Simulation summary

| Crystal | Symmetry | Functional | Result | experiment |
|---|---|---|---|---|
| pentasilver orthoperiodate | #167 | HSE06+D3 | a-axis lattice constant 5.853 Å; unit cell dimension c 32.250 Å | a = 5.937, c = 32.147 Å (diffraction) |
| spinel zinc iron oxide | #227 | DFT-r2SCAN | spin contribution to the Fe magnetic moment 3.90 μ_B; spin contribution to the O magnetic moment 0.10 μ_B | ordered moment = 3 μB (single crystal, for Fe, 6 K, single-crystal neutron diffraction) |
| brucite MDH | #164 | DFT-r2SCAN | second-order elastic constant C33 63.8 GPa; second-order elastic constant C44 27.6 GPa; second-order elastic constant C66 61.4 GPa | C33 = 46.3 GPa (brucite, trigonal, single crystal, 300 K, Brillouin scattering), C44 = 21.7 GPa (brucite, trigonal, single crystal, 300 K, Brillouin scattering) |
| Ni3Sn-type Mg3Cd | - | r2SCANh | E_f -0.08 eV atom⁻¹ | formation enthalpy = -22.6 kJ/mol for Mg3Cd (298 K) |